First-principles data

Formula & Space group & Case & Functional & Result & measured \\
\hline
CdPb$_3$Se$_3$Te & R3m, rhombohedral & - & PBEsol & calculated minimum direct band gap 1.368 eV & - \\
Ca4NAsTe & Cmcm & - & DD-r²SCANH & calculated minimum direct band gap 2.160 eV & - \\
HfS$_6$SnZr & R3, rhombohedral & at 1 GPa & HSE06+D3(BJ) & calculated minimum direct band gap 1.840 eV & - \\
CaZrO$_3$ (calcium zirconium trioxide) & R$\bar{3}$c, rhombohedral & - & evGW@r²SCAN & calculated minimum direct band gap 6.330 eV & - \\
CaZrN2 & P4/nmm & - & DSH & calculated minimum direct band gap 3.037 eV & - \\
epsilon-bismuth sesquioxide & Pccn, orthorhombic & -3% (100) biaxial strain & HSE06 & calculated minimum direct band gap 2.983 eV; strain energy per atom 9.566 meV/atom; mean in-plane stress σ$_∥$ (positive = tensile) -2.664 GPa & unstrained Bi2O3 (β, tetragonal, P-421c): band gap = 2.58 eV \\
GeLi$_2$Se$_4$Zn & I$\bar{4}$2m, tetragonal & - & HSE06 & calculated minimum direct band gap 2.290 eV & GeLi2Se4Zn (monoclinic, Pc): band gap = 1.86 eV \\
rhombohedral potassium metaniobate & R3m, rhombohedral & +1% (10$\bar{1}$0) biaxial strain & HSE06 & calculated minimum direct band gap 4.503 eV & - \\
Bi$_2$Na$_2$O$_2$SSe & P4mm, tetragonal & - & rVV10 & calculated minimum direct band gap 1.184 eV & - \\
BeCd$_3$Te$_4$ & Amm2, orthorhombic & - & LC-ωPBE & calculated minimum direct band gap 6.569 eV & - \\
LaNbO$_4$ (lanthanum orthoniobate) & I4$_1$/a, tetragonal & -1.5% uniaxial strain parallel to [001] & GW (G0W0@HSE06) & calculated minimum direct band gap 6.474 eV & unstrained LaNbO4 (monoclinic fergusonite, C2/c): band gap = 4.35 eV (powder, UV-vis diffuse reflectance) \\
tetragonal barium molybdate(VI) & - & under uniaxial strain of +2.4% in the [100] direction, other dimensions fixed & DD-r²SCANH & calculated minimum direct band gap 7.043 eV & unstrained BaMoO4 (scheelite, I41/a): optical gap = 4.47 eV (powder, ball-milled 30 min at 850 rpm, crystallite size 27 nm, UV-Vis absorption) \\